tetragonal calcium tungstate (space group I4₁/amd, No. 141) by DFT (r2SCAN) -> computed band gap 4.89 eV
CuGaI4 (space group P-42c) by r²SCAN+rVV10 -> computed band gap 1.85 eV
orthorhombic BBO (space group Aea2, No. 41), start: r²SCAN by GW (G0W0 from r²SCAN) -> computed band gap 7.62 eV [experiment: BaB2O4 (β, R3c): band gap 6.2 eV (single crystal, 298 K, direct)]
tetragonal potassium pentafluoromanganate(III) (space group P4/mmm, No. 123) by r²SCAN+U+rVV10 -> computed band gap 2.23 eV
matlockite-type BaBrF (space group P4/nmm) by an optimally tuned hybrid with spin-orbit coupling -> computed band gap 7.62 eV [experiment: optical gap 7.6 eV (excitation spectrum threshold)]
Pt2B (space group Imm2), no spin by DFT (r2SCAN) -> computed band gap 0.00 eV
RbBiS2 (space group R-3m) by HSE06+D3 -> computed band gap 2.10 eV [experiment: band gap 1.36 eV (300 K, thermal gap)]
rhombohedral CdMg₂B₂ (space group R3̄m, No. 166) by DFT (r2SCAN) -> computed band gap 0.00 eV
tetragonal MoTl₂Cl₆ (space group I4/mmm, No. 139) by r²SCAN+U+rVV10 -> computed band gap 0.92 eV
tetragonal Hg₃Cl₂ (space group I4/mmm, No. 139) by hybrid DFT (HSE06) -> computed band gap 2.52 eV
orthorhombic AlNdO₂S (space group Pmmn, No. 59) by DFT-PBE (remark: 4f levels left out) -> computed band gap 2.32 eV
orthorhombic CuTmS₂ (space group Pnma, No. 62) by hybrid DFT (HSE06) (remark: 4f levels left out) -> computed band gap 2.67 eV